crystal  space group  system  functional  remark  result  measured
W3Mo  R-3m  +1% biaxial strain in the (0001) plane  EAM (force field)  -  energy relative to the unstrained structure 5.216 meV per atom; average in-plane stress (tensile positive) 5.225 GPa  -
GaInS3  R-3  -  PBE  -  a 6.423 angstrom; lattice constant c 17.44 angstrom; crystallographic density Dx 4.489 g/cm³; average nearest-neighbor distance 2.472 angstrom; shortest S nearest-neighbour distance 2.447 angstrom; distance from S to its farthest first-shell neighbor 2.760 angstrom  -
Na3ScF6  P21/c  -1% biaxial strain in the (001) plane  PBEsol  -  distance from Sc to its farthest first-shell neighbor 2.025 angstrom; strain along the (001) plane normal 0.871 %  -
ordered Sn0.25Ge0.25Si0.5O2  P3m1  -  PET-OMat-S (machine-learned potential)  without LO-TO splitting  maximum zone-center phonon frequency (no LO-TO splitting) 1179 cm^-1  -
W2MoS3Se3  Cm  -1.6% biaxial strain in the (001) plane  mBJ  -  computed smallest valence-to-conduction band gap at the same k-point 1.623 eV  -
Cd2CaSb2  P-3m1  -  PBEsol  without LO-TO splitting  maximum zone-center phonon frequency (no LO-TO splitting) 173 cm^-1  -
Al2SiGeO7  Cm  -  PBEsol  doubtful  direction-averaged hole mass mh (harmonic mean) 1.862 m_e  -
AuInS3  Cc  +0.75% biaxial strain in the (001) plane  PET-OMAD-S (machine-learned potential)  -  energy relative to the unstrained structure 0.353 meV per atom; average in-plane stress (tensile positive) 0.320 GPa  -
Ga2SbCl  P-6m2  -  LDA  -  N(E) within ~0.2 eV of EF 0.259 states/eV per atom  -
Ca2SiO4  P63mc  -  PBEsol  -  average volume per atom 13.7 A^3/atom  Ca2SiO4 (P21/c): volume = 12.33 Å³/atom (diffraction)
Ba3Mo2MnO9  P63/mmc  -  PBE+U  -  average volume per atom 14.4 A^3/atom  -
WTaSe4  Cmmm  -  PBE  doubtful: it includes the strain energy of another functional's geometry  heat of formation -0.30 eV per atom  -
ordered HfGe0.5Si0.5Te  P-4m2  +3% biaxial strain in the (001) plane  r2SCAN  doubtful: it relaxed to a cell whose proportions differ from the given one's by over 8%  N(E) within ~0.2 eV of EF 0.171 states/eV per atom; energy relative to the unstrained structure 24.89 meV per atom; average in-plane stress (tensile positive) 5.416 GPa  -
ordered W0.25Mo0.75  P2/m  -  TPSS  -  N(E) within ~0.4 eV of EF 0.600 states/eV per atom  -
ordered Sn0.5Ge0.25Si0.25  R3m  -  PET-OMAD-S (machine-learned potential)  -  incompressibility 50 GPa  -
ordered In0.8Al0.2P  Cm  -2.25% uniaxial strain along [010], other dimensions held  PBEsol  -  average nearest-neighbor distance 2.453 angstrom; shortest P nearest-neighbour distance 2.359 angstrom; distance from P to its farthest first-shell neighbor 2.541 angstrom  -
Li3Al2  R-3m  +1.2% biaxial strain in the (11-20) plane  r2SCAN  -  average volume per atom 16.4 A^3/atom  -
MgZnO2  P4/mmm  +3% uniaxial strain along [110], other dimensions held  GLLB-SC  -  computed E_gap 2.99 eV  Mg0.5Zn0.5O (alloy): band gap = 4.5 eV (film, metastable solid solution)
In2AlP2As  P3m1  -  PBEsol  -  Debye temperature derived from elastic moduli 316.0 K; direction-averaged hole mass mh (harmonic mean) 0.144 m_e  -
Heusler InAg2Tm  -  -  MACE-MPA-0 (machine-learned potential)  -  modulus of rigidity (Hill average) 27.45 GPa; Young's modulus E in the Hill approximation 73.58 GPa; C11 94.13 GPa; C12 68.16 GPa; C44 45.06 GPa; Hill-averaged Poisson ratio 0.340  -
Sr2CaTi2O7  I4mm  +1.5% biaxial strain in the (100) plane  PET-MAD-S 1.6 (machine-learned potential)  -  energy relative to the unstrained structure 5.458 meV per atom; average in-plane stress (tensile positive) 4.492 GPa  -
NbV3O8  Cmmm  -  WC  -  magnetization M 0.33 Bohr magnetons per atom  -
HfZrTiTe6  P3m1  +1.5% biaxial strain in the (0001) plane  LDA  -  N(E) within ~0.2 eV of EF 0.389 states/eV per atom  -
Al6NbTi  C2/m  +2% biaxial strain in the (100) plane  MACE-MPA-0 (machine-learned potential)  -  energy relative to the unstrained structure 11.93 meV per atom; average in-plane stress (tensile positive) 5.869 GPa  -
Sc2GeSiO7  Cm  +2.4% biaxial strain in the (010) plane, other dimensions held  PBEsol  -  computed E_gap 4.06 eV  -
Ta3Ga2  P4/mbm  -  LDA  -  N(E) within ~0.2 eV of EF 0.342 states/eV per atom  -
InSe  Pnnm  on the lattice of InS  PBEsol  without LO-TO splitting  maximum zone-center phonon frequency (no LO-TO splitting) 245 cm^-1  unstrained InSe (γ (3R), R3m): highest zone-centre phonon = 225 cm⁻¹ (single crystal, A1 nonpolar mode, Raman scattering)
AlScO3  R3c  +2% biaxial strain in the (0001) plane  MACE-MPA-0 (machine-learned potential)  -  average volume per atom 10.3 A^3/atom  unstrained AlScO3 (Pnma): volume = 9.30 Å³/atom (293 K, diffraction)
Al6Ru3Ti  Amm2  +2% biaxial strain in the (010) plane  PET-MAD-S 1.6 (machine-learned potential)  -  average volume per atom 14.5 A^3/atom  -
SnPtPdAu  F-43m  on the lattice of AuCuPtSn  LDA  -  N(E) within ~0.2 eV of EF 0.405 states/eV per atom; avg. Fermi velocity vF 9.235 10⁵ m/s  -
paraelectric LiNbO3  R-3c  +2% uniaxial strain along [1-100]  PBEsol  -  computed smallest valence-to-conduction band gap at the same k-point 2.589 eV  unstrained LiNbO3 (R3c): smallest direct gap = 4.12 eV (optical absorption)
TiO2-II  Pbcn  -  PBE  -  a 4.583 angstrom; unit-cell parameter b 5.575 angstrom; lattice constant c 4.931 angstrom; crystallographic density Dx 4.211 g/cm³; average nearest-neighbor distance 1.880 angstrom; shortest Ti nearest-neighbour distance 1.880 angstrom  a = 4.531, b = 5.501, c = 4.906 Å (powder, on the paper's own axes), density = 4.37 g/cm³ (srilankite)